Task: estimate the OFR2 result for monoclinic Ti6Al3C2N [#8].
Answer: DOS near EF (about ±0.4 eV) 0.445 states/eV per atom

Q: What does DFT (r2SCAN) give for hexagonal ScZrZn6 [#187] (in the YZrZn6 lattice)?
A: The mean nearest-neighbour (NN) spacing is 2.743 Å and the average distance from the Sc site to its 12 nearest neighbors is 2.933 Å.

Q: What does DFT (r2SCAN) give for zinc-blende gallium monoarsenide [#216]?
A: The direction-averaged lattice contribution to the thermal conductivity at 300 K is 43.74 W/m·K and the direction-averaged lattice contribution to the thermal conductivity at 300 K with every element isotopically pure is 44.88 W/m·K.
Experiment gives GaAs (F-43m) a thermal conductivity of 46 W/(m K) (typical value).

Q: What does hybrid DFT (HSE06) give for tetragonal BeZn4S5 [#119] (biaxial ε∥ = -1.2%, (001) plane)?
A: The V/N is 18.5 Å³/atom.

Q: What does DFT (PBEsol) give for rhombohedral ordered Mg0.4Cd0.6S [#166] (biaxial ε∥ = -1%, (10-10) plane)?
A: The computed minimum direct energy gap is 1.295 eV.

Q: What does MACE-MPA-0 (machine-learned potential) give for rhombohedral Ge4MgSSe4 [#160]?
A: The bulk modulus K is 29 GPa.

Task: estimate the DFT (LDA) result for triclinic SeS3 [#1].
Answer: V/N 22.9 Å³/atom

Q: What does DFT (PBEsol) give for AuCu3-type lanthanum tristannide?
A: The V/N is 26.5 Å³/atom.
Experiment gives LaSn3 (Pm-3m) a volume of 27.34 Å³/atom (diffraction).